Computed values

[DFT-HSE06] BaAu2 in P6/mmm, hexagonal: mean atomic volume = 29 Å³/atom [observed: volume 27.44 Å³/atom (diffraction)]
[DFT-PBEsol] NiCuZnAl in Cmm2: mean atomic volume = 12 Å³/atom
[BLYP] CoGe2 in C2/m, monoclinic: average DOS within approximately ±0.2 eV of the Fermi level = 0.499 states/eV per atom
[HSE12] HfNbSn2S4Se4 in P-1, triclinic: average DOS within approximately ±0.4 eV of the Fermi level = 0.153 states/eV per atom
[r2SCAN+D3(BJ)-ATM] SrHfF6 in Fm-3m, cubic, input cell with Fm-3m symmetry: orientationally averaged electronic relative permittivity ε_r,∞ = 1.823, direction-averaged n(0) = 1.350, birefringence n_∥ − n_⊥ relative to the optic axis = 0.000
[DFT-PBEsol] Pb2HgS3 in Cmcm, orthorhombic: Hill shear modulus = 23.15 GPa, Hill-averaged Young's modulus = 61.16 GPa, ν_VRH = 0.321, longitudinal sound velocity v_l (polycrystalline) = 3.281 km s⁻¹, transverse acoustic velocity v_T in polycrystalline form = 1.684 km s⁻¹, Debye temperature Θ_D from the average sound velocity = 194.4 K
[DFT-PBEsol] Zn2GeSiN4 in I-42m, tetragonal: Debye temperature Θ_D from the average sound velocity = 659.4 K
[r2SCAN0] Tl2MnCl5Br in I4mm, tetragonal: calculated energy gap = 2.2 eV
[DFT-PBEsol] Sr2TlInBr2Cl4 in P1, triclinic: orientationally averaged electronic relative permittivity ε_r,∞ = 3.404, direction-averaged n(0) = 1.845
[DFT-HSE06] Li4Zr2Se3S3 in Cm, monoclinic: calculated minimum direct band gap = 1.830 eV
[DFT-PBEsol] Rh4NiPtAl6 in I4/mmm, tetragonal: longitudinal sound velocity v_l (polycrystalline) = 5.619 km s⁻¹, transverse acoustic velocity v_T in polycrystalline form = 2.519 km s⁻¹, Debye temperature Θ_D from the average sound velocity = 358.4 K
[DFT-r2SCAN] MoSi2 in P4/mmm, tetragonal: lowest zone-center optical phonon frequency (negative if imaginary) = 208.6 1/cm